Ir5PdAl6 in Cmmm by r²SCAN -> computed energy band gap 0.00 eV
C14H14O2Se2 in P-1 by HSE06 -> computed energy band gap 3.37 eV
Ba4Ru3O10 in I4/mmm by HSE06 -> computed energy band gap 0.00 eV
Sn(SCN)F in Pnma by HSE06 -> computed energy band gap 3.56 eV
PdVS2 in R-3m by HSE06 -> computed energy band gap 0.00 eV
IrPtP in P21/c by HSE06 -> computed energy band gap 0.00 eV
orthorhombic perovskite SrPuO3 by HSE06 -> computed energy band gap 2.61 eV
Ba2H3I in P-3m1 by HSE06 -> computed energy band gap 3.15 eV
NbO2F in Imma by HSE06 -> computed energy band gap 3.48 eV; vs experimental value: NbO2F (alloy, Pm-3m): band gap = 3.1 eV (diffuse reflectance)
C27H20Br2O3 in P1 by HSE06 -> computed energy band gap 3.65 eV
RbBa2P5O15 in Pc by HSE06 -> computed energy band gap 7.14 eV
CuP4S3I in Cmce by HSE06 -> computed energy band gap 2.46 eV